DFT results

B2 AuCd (#221)
functional: PBE
formation enthalpy: -0.19 eV/atom
lab value: formation enthalpy = -37.8 kJ/mol

NiSi (nickel silicide) (#225)
functional: LAK
remark: doubtful: it includes the strain energy of another functional's geometry
formation enthalpy: 0.28 eV/atom
lab value: NiSi (Pnma): formation enthalpy = -0.447 eV/atom (298 K)

ordered Mg0.25Cd0.5Zn0.25O (#156)
functional: PBEsol
formation enthalpy: -1.49 eV/atom

Co2Cu (I4/mcm)
functional: PET-OMat-S (machine-learned potential)
formation enthalpy: 0.41 eV/atom

ordered In0.5Ga0.5N (#33)
functional: LDA
remark: doubtful: it includes the strain energy of another functional's geometry
formation enthalpy: -0.43 eV/atom

ordered Cd0.5Hg0.5Se0.5Te0.5 (#25)
functional: r²SCAN
formation enthalpy: -0.42 eV/atom

GaBAsSb (#160)
functional: PBE+D3(BJ)
formation enthalpy: 0.09 eV/atom

YBa2NbO6 (yttrium barium niobium oxide) (#123)
functional: PBE
formation enthalpy: -2.98 eV/atom

LuYGa2O6 (lutetium yttrium gallium oxide) (#44)
functional: MACE-MPA-0 (machine-learned potential)
formation enthalpy: -2.81 eV/atom

ReFe3N (rhenium iron nitride) (#221)
functional: PBEsol
remark: doubtful
formation enthalpy: 0.15 eV/atom

Al5P2As3 (R3m)
functional: r²SCAN+rVV10
remark: doubtful: it includes the strain energy of another functional's geometry
formation enthalpy: -0.64 eV/atom

Fe2CoCu (I4/mmm)
functional: PET-OMat-S (machine-learned potential)
formation enthalpy: 0.07 eV/atom

ScPb2TaO6 (scandium lead tantalum oxide) (#25)
functional: r²SCAN
remark: doubtful: it includes the strain energy of another functional's geometry
formation enthalpy: -2.61 eV/atom

AlSc6InN8 (C2/m)
functional: SevenNet-0 (machine-learned potential)
formation enthalpy: -1.57 eV/atom

ordered In0.5Ga0.5 (#119)
functional: PBE
formation enthalpy: 0.09 eV/atom

Ni2Ga3 (P-3m1)
functional: SCAN
formation enthalpy: -0.46 eV/atom

WMoSe4 (P3m1)
functional: r²SCAN
remark: doubtful: it includes the strain energy of another functional's geometry
formation enthalpy: -0.40 eV/atom

La-Ag-Cu-Al compound La2Ag3Cu3Al4 (#38)
functional: PET-OMAD-S (machine-learned potential)
formation enthalpy: -0.33 eV/atom

Hf2ZrC3 (hafnium zirconium carbide) (#65)
functional: rev-vdW-DF2
remark: doubtful: it includes the strain energy of another functional's geometry
formation enthalpy: -1.10 eV/atom

ordered LiTa0.5Nb0.5O3 (#148)
functional: LDA
formation enthalpy: -3.00 eV/atom

AuCl (gold chloride) (#139)
functional: optB88-vdW
formation enthalpy: -0.05 eV/atom
lab value: AuCl (I41/amd): formation enthalpy = -35.2 kJ/mol, or -0.182 eV/atom (298 K)

AgLiO (silver lithium oxide) (#123)
functional: SevenNet-0 (machine-learned potential)
formation enthalpy: -0.94 eV/atom

ordered MgSi0.5Ge0.5O3 (#8)
functional: AM05
formation enthalpy: -2.39 eV/atom

PbLaSn2O6 (lead lanthanum tin oxide) (#155)
functional: PBE
formation enthalpy: -1.82 eV/atom